Calculated properties

Ti7Al in Fm-3m
functional: r²SCAN
volume per atom: 17.1 Å^3/atom

SrLa3Zn4 in P4/mmm
functional: r²SCAN
volume per atom: 27.1 Å^3/atom

Li2SrOs2O7 in I4/mmm
functional: r²SCAN
volume per atom: 11.1 Å^3/atom

La4Mg5Ge6 in Cmc21
functional: r²SCAN
volume per atom: 24.7 Å^3/atom
measured: volume 24.43 Å³/atom (296 K, diffraction)

NaBrO2 in P21/c
functional: r²SCAN
volume per atom: 16.9 Å^3/atom

perovskite YbCrO3
functional: r2SCAN+U
volume per atom: 10.7 Å^3/atom

Tl3Pu2SnTe6 in C2/m
functional: r2SCAN+rVV10
volume per atom: 34.9 Å^3/atom

La4OS4Cl2 in Cmc21
functional: r²SCAN
volume per atom: 24.3 Å^3/atom